Calculated properties

hexagonal gallium phosphide by GFN1-xTB (tight binding) => elastic stiffness constant C44 30.94 GPa, Poisson's ratio (Hill) 0.269, empirically estimated Vickers hardness 5.713 GPa, longitudinal acoustic velocity (polycrystalline average) 5.679 km/s, S-wave velocity of the polycrystalline material 3.194 km/s, θD from elastic constants 374.5 K; vs observed: GaP (F-43m): Poisson's ratio = 0.31 (single crystal), Knoop hardness = 9.45 GPa (25 g load, varies by ±1550 MPa with indenter orientation), longitudinal speed of sound = 6.32 km/s (298 K), transverse speed of sound = 3.75 km/s, Debye temperature = 436 K (calorimetric, low-temperature limit)
CoNi₃Si₂ (space group P-3m1) by PBE => lattice parameter along the a axis 3.890 angstrom, lattice parameter c 4.988 angstrom, crystal density 7.395 g/cm³, average nearest-neighbor distance 2.333 angstrom
Cd₃MgZn₂O₆ (space group P31m), -1% uniaxial strain along [11-20] by r2SCAN => volume 14 Å^3/atom
B2 RuAl (space group Pm-3m), +1.5% biaxial strain in the (111) plane by PET-MAD-S 1.6 (machine-learned potential) (remark: without LO-TO splitting) => highest phonon wavenumber at q = 0 (without LO–TO splitting) 330 cm^-1
Ba₂Pb (space group Pnma) by PBE => E_form -0.5 eV per atom; vs observed: formation enthalpy = -201 kJ/mol
MgCo₆Ge₃Si₃ (space group P-6m2), +2.4% biaxial strain in the (0001) plane, other dimensions held by PBE (remark: doubtful) => E_strain 16.30 meV/atom
ordered AlTa₀.₅Nb₀.₅S₄ (space group C2), -1.5% biaxial strain in the (001) plane by RPBE => electron effective mass m* 0.77 m_e
ordered CdS₀.₅Se₀.₅ (space group C2/m) by WC => density of electronic states g(E) within roughly 0.2 eV on either side of the Fermi level 0.077 states/eV per atom
ZnGeTe₂ (space group P4/mmm) by r2SCAN => volume 25 Å^3/atom
ordered AlP₀.₅As₀.₅ (space group P3m1), +0.75% biaxial strain in the (0001) plane by r2SCAN (remark: without LO-TO splitting) => highest phonon wavenumber at q = 0 (without LO–TO splitting) 466 cm^-1
ZrTa₃Si₄ (space group Pmm2) by PBE => density of electronic states g(E) within roughly 0.2 eV on either side of the Fermi level 0.433 states/eV per atom
FeAsCl (space group Pmn2₁) by PBE (remark: doubtful: it includes the strain energy of another functional's geometry) => E_form -0.2 eV per atom
strontium hafnate (space group P4/mbm) by PBEsol => volume 13 Å^3/atom
PbCd₅Se₅Te (space group Cm) by PBEsol => hole effective mass (harmonic mean over directions) 1.070 m_e
VSnS₄ (space group P3m1), -2.25% biaxial strain in the (0001) plane, other dimensions held by PBE+D3(BJ) => net spin moment 0.2 μB per atom
In2TeSe, sheet, +1% biaxial strain in its plane by LDA => calculated VBM–CBM gap 1.3 eV
SbP₄TaO₁₀ (space group Pc), -1.5% biaxial strain in the (010) plane, other dimensions held by PBE => electron effective mass m* 1.92 m_e
zinc telluride, -4.5% uniaxial strain along [110] by r2SCAN => minimum optical phonon frequency ω_min at the Γ point (imaginary modes negative) 178.5 cm^-1, direction-averaged optical dielectric constant 7.881; vs observed: unstrained ZnTe (sphalerite, F-43m): electronic permittivity = 7.28
ordered Mg₀.₂Zn₀.₈S (space group R3m), +1.5% biaxial strain in the (0001) plane by MACE-MPA-0 (machine-learned potential) => E_strain 3.822 meV/atom, ⟨σ∥⟩ (tension positive) 1.913 GPa
Fe₂Co₃Ag₃ (space group P4mm), +1.5% uniaxial strain along [001], other dimensions held by r2SCAN+rVV10 => net spin moment 1.4 μB per atom
Na₂Ti₂Sb₂O (space group I4/mmm), +3.6% biaxial strain in the (110) plane by LDA => density of electronic states g(E) within roughly 0.2 eV on either side of the Fermi level 0.525 states/eV per atom, highest spin magnetic moment among all atomic sites 0.000 μ_B
indium phosphide, +0.5% biaxial strain in the (001) plane by GFN1-xTB (tight binding) (remark: without LO-TO splitting) => highest phonon wavenumber at q = 0 (without LO–TO splitting) 331 cm^-1; vs observed: unstrained InP (zinc blende, F-43m): highest zone-centre phonon = 302 cm⁻¹ (confocal micro-Raman)
Sn₃Si₄Ge₇ (space group R3m) by r2SCAN => volume 24 Å^3/atom
η-AuSn₄ (space group Ccce), +1% biaxial strain in the (001) plane, other dimensions held by PBEsol+D3(BJ) => calculated VBM–CBM gap 0.0 eV
Fe2Co3Ni3 (space group P4mm), +0.5% uniaxial strain along [001] by MACE-MPA-0 (machine-learned potential) => volume 11 Å^3/atom
ordered Mg₀.₅Zn₀.₅O (space group P3m1), +2% biaxial strain in the (0001) plane by PBEsol => electron effective mass m* 0.26 m_e
Ta2ZnSn (space group Pmmm) by SCAN => density of electronic states g(E) within roughly 0.2 eV on either side of the Fermi level 0.469 states/eV per atom
Hf₃VSe₈, 2D slab by PW91 (remark: doubtful: it includes the strain energy of another functional's geometry) => E_form -1.1 eV per atom
HgCd₂SeTe₂ (space group I-4m2) by HSE03 => calculated min. direct gap 0.489 eV
marcasite-type osmium diantimonide by PBEsol => E_form 0.0 eV per atom; vs observed: formation enthalpy = -22.2 kJ/mol, or -0.0767 eV/atom (powder, high-temperature direct synthesis calorimetry)
NbAu2 (space group P6/mmm), at 3 GPa by PBEsol => lattice parameter along the a axis 4.602 angstrom, lattice parameter c 2.712 angstrom, crystal density 16.25 g/cm³, average nearest-neighbor distance 2.675 angstrom, avg. NN distance at the Nb site (14 neighbors) 2.944 angstrom; vs observed: NbAu2 (P6/mmm) at ambient pressure: a = 4.63, c = 2.73 Å (diffraction)
YScGaN₃ (space group P3m1), +2% uniaxial strain along [11-20] by PBE => hole effective mass (harmonic mean over directions) 0.635 m_e